- ordered Sn0.5Ge0.5O2 [P2/c, monoclinic]: PBE electron effective mass 0.17 m_e
- MnFe4Co3 [Cmm2, orthorhombic], -1.5% biaxial strain in the (001) plane: MEAM (force field) energy relative to the unstrained cell 5.690 meV/atom, mean in-plane stress, positive in tension -5.436 GPa
- EuPt2Sn3 [Cmcm, orthorhombic]: PBE+U volume 22.9 Å³/atom
- VO2 [Pnma, orthorhombic], +5.4% shear strain between [100] and [001]: PBEsol magnetic moment 0.33 μB/atom
- WCoGe [P-62m, hexagonal]: r2SCAN density of states within about 0.2 eV of the Fermi level 0.514 states/eV per atom, spin polarisation near the Fermi level -13.51 %, largest spin moment on one atom 1.098 μB
- ordered Ca0.5Sr0.5SnO3 [Amm2, orthorhombic]: HSE06@PBE calculated band gap 3.22 eV
- Ga2NP [R3m, rhombohedral]: PET-OMat-S (machine-learned potential) volume 16.1 Å³/atom
- CoPtCu [P3m1], +1.6% biaxial strain in the (0001) plane: MACE-MPA-0 (machine-learned potential) volume 13.5 Å³/atom
- ordered AlP0.5As0.5 [R3m, rhombohedral], +3.6% biaxial strain in the (0001) plane, other dimensions held: PET-OMat-S (machine-learned potential) energy relative to the unstrained cell 30.61 meV/atom, mean in-plane stress, positive in tension 5.679 GPa
- ordered Ba0.5Sr0.5ZrO3 [Amm2, orthorhombic], started as Amm2: MACE-MPA-0 (machine-learned potential) (remark: without LO-TO splitting) highest zone-center phonon 748 cm-1
- HfTiS4 [I-4m2], at 5 GPa: CHGNet 0.3.0 (machine-learned potential) volume 19.4 Å³/atom
- wurtzite ZnSe [P63mc, hexagonal], +1.5% biaxial strain in the (0001) plane: PBEsol electron effective mass 0.09 m_e [measured: unstrained ZnSe (F-43m): electron mass 0.13 m_e]